Calculated properties

Calculations on Mg2ZnO3 [P3m1] (at 12 GPa) with DFT-HSE06 yield a computed electronic band gap of 3.8 eV.
Calculations on In5Ga2As3P4 [R3m] with DFT-PBEsol (remark: without LO-TO splitting) yield a top zone-centre optical mode of 350 cm⁻¹.
With GAM, we obtain for LiRuF6 [P312] a cell volume per atom of 13 Å^3/atom.
With r²SCAN+SOC, we obtain for TaWMo2N4 [P-3m1] (at 12 GPa) a cell volume per atom of 10 Å^3/atom.
With evGW0@r²SCAN, we obtain for Ba3Sr3SSe3Te2 [Cm] a computed electronic band gap of 3.1 eV.
Calculations on PbSnS3 [C2/m] with HSEsol yield a cell volume per atom of 24 Å^3/atom.
With BLYP, we obtain for InGaZnO4 [R3m] a cell volume per atom of 13 Å^3/atom.
With HSE03, we obtain for Na2Se [P-3m1] a lowest q = 0 optical phonon frequency ν_opt (minus sign if imaginary) of 106.2 cm⁻¹.
Calculations on CuAu-ordered CuInS2 [P-4m2] with r²SCAN+D3(BJ)-ATM yield an electron band mass of 0.08 m_e. As measured, CuInS2 (I-42d) has an electron mass of 0.16 m_e.
With DFT-r2SCAN, we obtain for Cu6MgAl [Fm-3m] (on the lattice of Pt6MgAl) a density of electronic states g(E) within roughly 0.2 eV on either side of the Fermi level of 0.330 states/eV per atom.
Calculations on Sn4GeTe5 [I4] with r²SCAN+rVV10 (remark: doubtful: it includes the strain energy of another functional's geometry) yield an E_form of -0.2 eV atom⁻¹.
With DFT-r2SCAN, we obtain for NbCu [P4/mmm] an incompressibility of 174 GPa.
With optPBE-vdW, we obtain for Mn2AlSi [P4/mmm] a density of electronic states g(E) within roughly 0.2 eV on either side of the Fermi level of 0.951 states/eV per atom, a mean Fermi speed of 2.699 10⁵ m/s, a spin polarisation near the Fermi level of -78.02 % and a maximum atom-resolved spin moment of 1.274 μ_B.
With DFT-r2SCAN, we obtain for BaSn3Pd [I4mm] a ρ(300 K) of 20 μΩ-cm.
With DFT-r2SCAN, we obtain for Sc4AlN5 [Immm] a transverse elastic wave velocity in the polycrystal of 6.233 km s⁻¹ and a Debye temperature from elastic constants of 924.6 K.
Calculations on SiC [Imm2] with GFN1-xTB (tight binding) (remark: without LO-TO splitting) yield a top zone-centre optical mode of 830 cm⁻¹. Measurements on SiC (3C (zinc blende), F-43m) find a highest zone-centre phonon of 797.5 cm⁻¹ (292 K, FTIR reflectance).